- rock-salt CaO [Fm-3m]: LDA volume 13.1 Å³/atom [measured: volume 13.92 Å³/atom (298 K, diffraction)]
- Co8Fe2Nb [C2/m, monoclinic], +1.8% shear deformation between [010] and [100]: PBEsol density of states within about 0.4 eV of the Fermi level 1.175 states/eV per atom, spin polarisation near the Fermi level -28.83 %, largest spin moment on one atom 2.429 μB, energy relative to the unstrained cell 1.626 meV/atom, shear stress 2.655 GPa
- LaAuInGa2 [Imm2]: BEEF-vdW formation energy -0.54 eV/atom
- Ag2Ba2Te2Se [C2/m, monoclinic]: PBEsol volume 32.4 Å³/atom
- FeCo2Pb [Fm-3m], on the lattice of FeCo2Ga: BEEF-vdW density of states within about 0.2 eV of the Fermi level 1.516 states/eV per atom, mean Fermi velocity 1.713 10⁵ m/s, spin polarisation near the Fermi level -76.71 %, elastic constant C11 306.7 GPa, elastic constant C12 332.2 GPa, elastic constant C44 97.79 GPa
- MgLa2SiO6 [R-3], -2.4% biaxial strain in the (0001) plane: PBEsol volume 10.6 Å³/atom
- TiTa2VN4 [P3m1, trigonal], in the VRu2TiN4 lattice: TM density of states within about 0.2 eV of the Fermi level 0.411 states/eV per atom
- SrPbPI [Pmm2], on the lattice of SrPbPBr: HISS computed band gap 0.70 eV
- AuW3 [Pm-3n, cubic], uniaxial strain ∥ [111]: -0.8%: HSE06 energy relative to the unstrained cell -0.483 meV/atom, uniaxial stress, positive in tension 0.899 GPa
- PtTi3S8 [R-3m, rhombohedral], under biaxial strain of +4.5% in the (0001) plane: evGW@r2SCAN computed smallest direct gap 1.655 eV
- PtMg2Sr [Cmcm, orthorhombic]: LDA (remark: doubtful: the k-mesh, or the interpolation on it, may be too coarse) density of states within about 0.2 eV of the Fermi level 0.564 states/eV per atom
- Cd3STe2 [Imm2, orthorhombic], -3% equibiaxial strain in (001), other strain components zero: WC hole mass (harmonic mean over directions) 0.171 m_e, energy relative to the unstrained cell 19.86 meV/atom, mean in-plane stress, positive in tension -3.752 GPa
- LiTaRuSi [F-43m]: LDA computed smallest direct gap 1.607 eV
- TiSrO3 [P4mm, tetragonal]: PBEsol electron effective mass 0.55 m_e [measured: TiSrO3 (phase not stated): electron mass 5.1 m_e (7.5e+19 carriers per cm³, 4.2 K, density-of-states, all ellipsoids, n-type hydrogen-reduced, magnetic susceptibility)]
- In2Co [Fddd, orthorhombic], 10 GPa: r²SCAN longest distance from Co to its first shell of neighbours 2.677 Å, change in volume -7.939 %
- CoScSiC [Pmc21, orthorhombic]: PBEsol density of states within about 0.4 eV of the Fermi level 0.570 states/eV per atom
- SnCdZn2Ca2Ba [R3m, rhombohedral]: optB88-vdW density of states within about 0.2 eV of the Fermi level 0.657 states/eV per atom
- C14N2H6SeS [P1], at 6 GPa: r2SCAN+D3(BJ) computed band gap 1.39 eV
- ReNiSr2O6 [I4/m, tetragonal]: PBEsol density of states within about 0.2 eV of the Fermi level 0.510 states/eV per atom, spin polarisation near the Fermi level -62.74 %
- Zr4N [Cmce, orthorhombic]: r²SCAN density of states within about 0.2 eV of the Fermi level 0.661 states/eV per atom
- MgSiO3 [Pbca, orthorhombic]: r²SCAN computed smallest direct gap 5.690 eV [measured: band gap 8.8 eV (enstatite, 300 K, normal-incidence specular reflectance)]
- TiCaS3 [Pm-3m, cubic]: PBEsol (remark: without LO-TO splitting) highest zone-center phonon 378 cm-1
- Gd2Si2O7 [C2/m]: MS1 formation energy -3.29 eV/atom
- Mo2TiWTe8 [Imm2, orthorhombic], uniaxial strain ∥ [010]: -1.2%: r2SCAN+rVV10 lattice constant a 3.585 Å, lattice constant b 27.73 Å, lattice constant c 6.251 Å, density 7.722 g/cm³, mean distance to the nearest neighbour 2.731 Å, shortest distance from Mo to its first shell of neighbours 2.729 Å